Simulation summary

## ZrTi3Si4 (Pmmm), +1% [100] uniaxial strain
DFT-PBEsol results
a: 3.721 angstrom
cell parameter along the b axis: 4.236 angstrom
lattice parameter c: 7.620 angstrom
crystal density: 4.799 g/cm³
average nearest-neighbor distance: 2.640 angstrom
min. Ti–1NN distance: 2.608 angstrom

## L12 PdNi3 (Pm-3m)
WC results
magnetic moment per atom: 0.59 μB per atom
measured: Ni0.75Pd0.25 (alloy, Fm-3m): saturation moment per atom = 0.59 μB

## NbTiSi4 (F222), P = 2.5 GPa
DFT-PBE results
atomic volume: 14.2 Å³/atom

## MgCdHgSe3 (P3m1)
revPBE results
calculated band-gap energy: 0.25 eV